Computed values

Within HSE06 hybrid DFT, BaRh2Sn intermetallic (P6_3/mmc) (-2% biaxial strain in the (10-10) plane) is found to have a computed band gap of 0.00 eV. Within GW (G0W0@HSE06), the magnesium gallium oxide Mg3Ga2O6 (R3m) (on the lattice of Mg3In2O6) is found to have a computed band gap of 3.66 eV. Within HSE12, Ca2Pd2Zn (Immm) (+3.6% shear strain between [010] and [100]) is found to have a computed band gap of 0.00 eV. Within DFT (PBEsol), Mn4CoCu7Al4 intermetallic (P-43m) is found to have a computed band gap of 0.00 eV. Within HISS, W4Ag intermetallic (I4/m) is found to have a computed band gap of 0.00 eV. Within HSE06 hybrid DFT, BaMgBiTaO6 (F-43m) is found to have a computed band gap of 2.56 eV. Within SCAN, Ba2Al2O5 (P4/mmm) (at 20 GPa) is found to have a computed band gap of 1.41 eV. LaFe2Sn intermetallic (P6_3/mmc) was studied in DFT (PBEsol), where its computed band gap equals 0.00 eV. Al2GeS (I-42d) was studied in B1WC, where its computed band gap equals 1.87 eV. When unstrained TiSi (Pnma) is measured, the band gap is 0 eV (metallic, no gap). Within GW (G0W0@PBE), the titanium silicide TiSi (Cmmm) (+1.5% uniaxial strain along [001]) is found to have a computed band gap of 0.00 eV. In experiments on unstrained WP2 (Cmc21), the band gap is 0 eV (a metal, no gap). monoclinic WP2 (+1.12% shear strain between [010] and [100]) was studied in HSE06 hybrid DFT, where its computed band gap equals 0.00 eV. As measured, NiSi (Pnma) has a band gap of 0 eV (metallic, no gap). Within HSE06 hybrid DFT, NiSi (Pmmn) is found to have a computed band gap of 0.00 eV. Within HSE06 hybrid DFT, Ca4Mg2As2BiSb (Cm) (-0.5% uniaxial strain along [001]) is found to have a computed band gap of 1.56 eV. Within HSE06+D3(BJ), In3GaTeSe3 (Pm) (Pm order with 33% unlike pairs) is found to have a computed band gap of 0.73 eV. Within rev-vdW-DF2, B20 CrGe (P213) is found to have a computed band gap of 0.00 eV. Experiment gives unstrained TiCo (Pm-3m) a band gap of 0 eV (a metal, no gap). Within PBEsol+SOC, TiCo intermetallic (Pm-3m) (-2% biaxial strain in the (110) plane) is found to have a computed band gap of 0.00 eV.